{"compound": "ilmenite (TiFeO3)", "system": "uniaxial [0001] strain of +1%", "method": "PBE+U", "net magnetization [μ_B/atom]": 0.8}
{"compound": "TaNbS5", "space_group": "Cmcm", "method": "PBE", "ΔHf [eV atom⁻¹]": -0.5}
{"compound": "trigonal CrMnSeTe", "space_group": "P3m1, trigonal", "system": "in the unit cell of CrFeSeTe", "method": "PBEsol", "electronic DOS in a window of about ±0.2 eV centered on the Fermi energy [states/eV per atom]": 0.807, "Fermi-surface average of vF [10⁵ m/s]": 2.770, "spin polarization around the Fermi energy [%]": -11.34, "maximum site-projected spin moment [Bohr magnetons]": 3.153}
{"compound": "RbAu2Br3", "space_group": "Cmcm", "method": "PBE", "volume [Å³/atom]": 34}
{"compound": "cubic lithium lead triiodide", "space_group": "Pm-3m, cubic", "method": "PBE", "second-order elastic constant C44 [GPa]": 1.62, "Hill-averaged Poisson ratio": 0.348}
{"compound": "tetragonal CuMnSb", "space_group": "I-4m2, tetragonal", "system": "uniaxial [110] strain of -1%", "method": "PBE", "volume [Å³/atom]": 19}
{"compound": "monoclinic GeSi3O8", "space_group": "C2/m, monoclinic", "system": "ε_biax = +0.5% in the (001) plane", "method": "PBE", "average electron effective mass [m_e]": 0.42}
{"compound": "tetragonal SiGe3", "space_group": "P-4m2, tetragonal", "method": "PBEsol", "lowest zone-center optical phonon frequency (negative if imaginary) [cm-1]": 80.49}
{"compound": "L12 YPt3", "space_group": "Pm-3m", "method": "PET-OMat-S (machine-learned potential)", "ΔHf [eV atom⁻¹]": -1.0, "experiment": "formation enthalpy = -348 kJ/mol (give or take 0.021, by direct synthesis calorimetry)"}
{"compound": "M'-yttrium orthotantalate", "system": "ε_biax = +3% in the (100) plane", "method": "LDA", "volume [Å³/atom]": 12, "experiment": "unstrained YTaO4 (P2/c): volume = 12.22 Å³/atom (diffraction)"}
{"compound": "cubic La3Mg", "space_group": "Pm-3m, cubic", "method": "LDA", "volume [Å³/atom]": 32}
{"compound": "orthorhombic Ti2N2O", "space_group": "Cmc2_1, orthorhombic", "method": "MACE-MPA-0 (machine-learned potential)", "bulk elastic modulus [GPa]": 69}
{"compound": "CdZnO2", "space_group": "P3m1", "system": "-3% uniaxial strain along [0001]", "method": "PBEsol", "lowest zone-center optical phonon frequency (negative if imaginary) [cm-1]": 32.72}
{"compound": "hexagonal LaH3O3", "space_group": "P6_3, hexagonal", "method": "PBEsol", "calculated smallest direct gap [eV]": 3.958}
{"compound": "VSnTe4", "space_group": "P2/m", "system": "+0.75% shear strain between [100] and [010]", "method": "rVV10", "net magnetization [μ_B/atom]": 0.0}
{"compound": "PdTe2", "space_group": "P-3m1", "method": "rev-vdW-DF2", "cell length a [angstrom]": 4.068, "unit-cell parameter c [angstrom]": 5.180, "ρ_calc [g/cc]": 8.089, "average nearest-neighbor distance ⟨dNN⟩ [angstrom]": 2.725, "experiment": "a = 4.04 Å (CdI2 type), density = 8.3 g/cm³ (Cd(OH)2 (C6) type, single crystal, X-ray density)"}